Q: What does rigid-ion Morse (force field) give for ZnGeO3 [C2/c] (+3.6% uniaxial strain along [001], other dimensions held)?
A: The energy relative to the unstrained structure is 10.01 meV per atom and the tension-positive uniaxial stress is 6.704 GPa.

Task: estimate the revPBE result for Y2GeSiO7 [Cm, monoclinic].
Answer: computed direct gap Eg,dir 4.606 eV

Task: estimate the LDA result for LaMn4Al8 [I4/mmm, tetragonal].
Answer: computed electronic band gap 0.00 eV

Q: What does B3LYP give for yttrium chromite [R-3c, rhombohedral] (under biaxial strain of -1.5% in the (0001) plane)?
A: The computed direct gap Eg,dir is 4.484 eV and the highest spin moment of any atom is 2.343 μB.
As measured, unstrained YCrO3 (orthorhombic perovskite, Pnma) has an ordered moment of 3 μB (for Cr, neutron diffraction).

Task: estimate the AM05 result for YScGaN3 [Imm2, orthorhombic] (at the lattice parameters of YScAlN3).
Answer: hole eff. mass (directional harmonic avg.) 0.426 m_e

Q: What does PBEsol+D3(BJ)-ATM give for KBaHfBiO6 [F-43m, cubic] (at a pressure of 12 GPa)?
A: The computed direct gap Eg,dir is 2.307 eV.

Task: estimate the r²SCAN result for Sc3InGa2N6 [C2, monoclinic] (at the lattice parameters of Sc3InAl2N6).
Answer: mean nearest-neighbor separation 2.154 Å and mean Ga-site bond distance (CN = 6) 2.151 Å

Q: What does LDA give for rock-salt HfN [Fm-3m]?
A: The average volume per atom is 11.1 Å³/atom.
Experiment gives it a volume of 11.53 Å³/atom (diffraction).

Task: estimate the LDA result for spinel cadmium aluminate [Fd-3m, cubic].
Answer: hole eff. mass (directional harmonic avg.) 0.720 m_e

Task: estimate the GGA-PBEsol result for a sheet of HgSbSe2S.
Answer: ionization potential (IP) 5.82 eV

Q: What does PBEsol+SOC give for a freestanding sheet of WSSe (biaxial strain ε∥ = +3.2%) (remark: doubtful)?
A: The hole eff. mass (directional harmonic avg.) is 1.713 m_e.

Task: estimate the LDA (VWN) result for boron nitride [P-6m2, hexagonal] (under biaxial strain of +3% in the (0001) plane).
Answer: computed direct gap Eg,dir 4.032 eV
Measurements on BN (hexagonal (h-BN), P63/mmc) find a smallest direct gap of 6.4 eV (film, 300 K, photocurrent spectroscopy).